{"formula": "Ca4Ir2RhPtN4", "sg": "Fmmm", "xc": "v2-sregTM", "density of electronic states g(E) within roughly 0.4 eV on either side of the Fermi level [states/eV per atom]": 0.342}
{"formula": "Ni2CuGa", "sg": "P4/mmm", "xc": "PET-OMat-S (machine-learned potential)", "wavenumber of the lowest-lying optical phonon at the Brillouin zone centre (negative if imaginary) [cm⁻¹]": 150.3}
{"formula": "Rb4BeAsP", "sg": "R3m", "xc": "PBEsol", "average volume per atom [Å3/atom]": 36.2}
{"formula": "tetragonal Ga3 La1 Ru1", "sg": "I4mm, No. 107", "xc": "PET-OMat-S (machine-learned potential)", "bulk elastic modulus [GPa]": 72}
{"formula": "monoclinic C11H7N", "sg": "P2_1, No. 4", "case": "at 6 GPa", "xc": "r2SCAN+D3(BJ)", "average volume per atom [Å3/atom]": 7.8, "experiment": "C11H7N (P21) at ambient pressure: volume 10.20 Å³/atom (100 K, diffraction)"}
{"formula": "KTaO3", "sg": "Pm-3m", "case": "+1% biaxial strain in the (110) plane", "xc": "HSEsol", "calculated minimum direct band gap [eV]": 3.966, "experiment": "unstrained KTaO3 (Pm-3m): smallest direct gap 4.15 eV (295 K, spectroscopic ellipsometry)"}
{"formula": "trigonal Cs1 Mn1 O6 Os1", "sg": "P-31m, No. 162", "xc": "PBEsol", "average volume per atom [Å3/atom]": 16.3}
{"formula": "Au2SnSb2", "sg": "R-3m", "case": "+1.5% biaxial strain in the (0001) plane", "xc": "r2SCAN+SOC", "density of electronic states g(E) within roughly 0.2 eV on either side of the Fermi level [states/eV per atom]": 0.447}